* Ru₃CoNi₈ (Pmmm, #47): GGA-PBEsol electronic DOS in a window of about ±0.4 eV centered on the Fermi energy 1.755 states/eV per atom, spin polarization ratio near the Fermi energy -3.55 %, highest spin magnetic moment among all atomic sites 1.126 μB
* In3B5N8 (P3m1): LDA (remark: doubtful: it includes the strain energy of another functional's geometry) formation energy per atom -0.25 eV per atom
* LaCoCu (Pnma, #62): GGA-PBE highest spin magnetic moment among all atomic sites 0.000 μB
* Li16Sb2N8O (R-3), at 9 GPa: GGA-PBE volumetric strain -9.019 %
* zirconium nitride bromide (ZrNBr), ultrathin sheet, biaxial in-plane strain ε = +2%: HSE calculated smallest direct gap 3.010 eV
* ordered In₀.₆Ga₀.₄P (I4̄m2, #119), +2.4% strain along the [100] axis, no transverse cell relaxation: GGA-PBE m_h* (harmonic average over directions) 0.125 m₀, energy relative to the unstrained structure 4.874 meV/atom, σ_uniaxial (tensile > 0) 2.725 GPa
* rhombohedral aluminum carbide: GLLB-SC calculated band gap 2.69 eV; vs measured: band gap 2.3 eV (single crystal, optical absorption)
* MnP-type nickel germanide: LAK electronic DOS in a window of about ±0.2 eV centered on the Fermi energy 0.300 states/eV per atom
* hcp Fe (P63/mmc): MEAM (force field) volume per atom 11.8 Å^3/atom; vs measured: Fe (Im-3m): volume 11.78 Å³/atom (298 K, diffraction)
* PdPtP (P-62m): TPSS electronic DOS in a window of about ±0.2 eV centered on the Fermi energy 0.604 states/eV per atom
* KPb2AsF2 (P-6m2), at 2 GPa: PET-OMat-S (machine-learned potential) volume per atom 23.2 Å^3/atom
* cesium sodium yttrium chloride (Cs₂NaYCl₆) (Fm3̄m, #225): GGA-PBE electron effective mass m* 1.70 m₀
* ordered Hf₀.₇₅Zr₀.₂₅O₂ (P4̄m2, #115), -2.4% (001) biaxial strain: GGA-PBE (remark: doubtful) m_h* (harmonic average over directions) 1.206 m₀
* La2ScTiO6 (P4/mmm), at 3 GPa: SevenNet-0 (machine-learned potential) volume per atom 12.7 Å^3/atom
* HgZnSeTe (R3m), +1% uniaxial strain along [11-20]: Stillinger-Weber (force field) energy relative to the unstrained structure 0.460 meV/atom, σ_uniaxial (tensile > 0) 0.536 GPa
* La₂PtSnO₆ (R3̄, #148): PW91 calculated band gap 0.00 eV